Calculated properties

We ran N12 on a neutral interstitial Li atom (Li_i) in CsRbHgF6 [P3m1, No. 156] (27-atom supercell) and found that its density of states within about 0.4 eV of the Fermi energy is 0.586 states/eV per atom. We ran MACE-MPA-0 (machine-learned potential) on Sc4ZrRu5(1 1 0) [P4/mmm, No. 123] (9.0 Å thick) and found that its surface energy per unit area is 1.86 J/m². When a neutral Ti-on-Sb antisite defect (Ti_Sb) in Ti2TaSb [P42/mmc, No. 131] (32-atom supercell) is calculated with r2SCAN+SOC, the density of states within about 0.4 eV of the Fermi energy is 1.172 states/eV per atom. We ran PBEsol+DMFT on Lu substituting for Pd (Lu_Pd) (site 1 of 2) in D022 Pd3In (16.7% Lu substitution) and found that its maximum long-time d-shell magnetic moment in the paramagnetic phase is 0.014 μB and its highest instantaneous on-site magnetic moment of the d electrons is 0.701 μB. When W substituting for Mo (W_Mo) in CaMo2O4 [Imma, No. 74] (1 out of 8) is calculated with DFT-PBEsol (remark: doubtful: the cell isn't fully relaxed), the ΔE_sub is 0.54 eV. We ran DFT (r2SCAN) on La8P4Se3 [C2/m, No. 12] and found that its K0 is 67 GPa. We ran DFT (LDA) on HfMoGe [Pnma, No. 62] (remark: doubtful: it includes the strain energy of another functional's geometry) and found that its formation energy per atom is -0.59 eV/atom. We ran SevenNet-0 (machine-learned potential) on Sc4GeO8 [C2/m] and found that its mean atomic volume is 12.3 Å³/atom. We ran DFT-PBEsol on CdIn4As4Se(11-20) [R3m, No. 160] (8.6 Å thick) and found that its conduction band minimum below the vacuum level is 4.16 eV. We ran DFT (r2SCAN) on a neutral Mg-on-Rh antisite defect (Mg_Rh) (14-fold site) in MgRh3B [Amm2, No. 38] (30-atom supercell) and found that its density of states within about 0.4 eV of the Fermi energy is 0.580 states/eV per atom. We ran rSCAN on a (1 0 0) slab of SrS3 (strontium trisulfide) [Aea2, No. 41] (10.1 Å thick) and found that its conduction band minimum below the vacuum level is 3.38 eV. When Mo4Cr5(1 1 0) [I4/mmm, No. 139] (12.6 Å thick) is calculated with DFT (r2SCAN), the density of states within about 0.2 eV of the Fermi energy is 0.816 states/eV per atom. We ran SevenNet-l3i5 (machine-learned potential) on BaTiAsPO8 [P3, No. 143] and found that its mean atomic volume is 14.6 Å³/atom. When As substituting for N (As_N) in Ti6CN2 [P42/mnm, No. 136] (1 out of 8) is calculated with DFT-PBEsol, the density of states within about 0.4 eV of the Fermi energy is 0.562 states/eV per atom. When Sn2GeSi [Ama2, No. 40] is calculated with hybrid DFT (HSE06), the density of states within about 0.4 eV of the Fermi energy is 0.061 states/eV per atom. When YFeB [P4/nmm] is calculated with mBEEF, the magnetic moment is 0.37 μ_B/atom. When SiGeO4 [Cmmm, No. 65] is calculated with HSEsol, the calculated maximum gap around the Fermi energy is 5.205 eV and the calculated energy gap between occupied and unoccupied states is 5.205 eV. When SrNi2F6 [C2/m] is calculated with DFT-PBEsol, the E_onset (α = 10 μm⁻¹) is 5.010 eV, the reflectance at 589 nm is 4.121 %, the index of refraction at 589 nm is 1.501, the extinction coefficient k at 589 nm is 0.084, the index of refraction at 193 nm is 1.643 and the extinction coefficient k at 193 nm is 0.282. When Nb2WRuO8(0 1 0) [Cmmm, No. 65] (10.3 Å thick) is calculated with DFT-PBEsol, the work function Φ is 4.44 eV. We ran DFT (r2SCAN) on tetragonal perovskite cesium strontium chloride(1 0 0) (3.9 Å thick) and found that its surface energy per unit area is 0.29 J/m². When Ag6GeSO8 [I41/amd, No. 141] is calculated with DFT (r2SCAN), the volumetric mass density is 6.561 g/cm3, the average nearest-neighbor distance ⟨dNN⟩ is 1.861 Å, the unit cell dimension a is 6.979 Å, the length of lattice vector c is 18.29 Å and the mean separation ⟨d⟩ between germanium and its 4 closest neighbors is 1.767 Å. Measurements on it find a = 7.149, c = 18.063 Å (diffraction). We ran r2SCAN+D3(BJ)-ATM on Ge substituting for Cu (site 1 of 2) in Cu3AsS4 [I-42m] (1 in 12) and found that its ΔE_sub is 1.35 eV. When a neutral In-on-Zr antisite defect (In_Zr) in Sc5ZrIn4 [P4/mmm, No. 123] (40-atom supercell) is calculated with DFT (r2SCAN), the average outward displacement of the defect's nearest neighbors is -0.038 Å and the greatest distance moved by any host atom is 0.082 Å. We ran hybrid DFT (HSE06) on Sc4FeRh3(1 0 0) [I4/mmm, No. 139] (4.5 Å thick) and found that its calculated E_gap is 0.00 eV.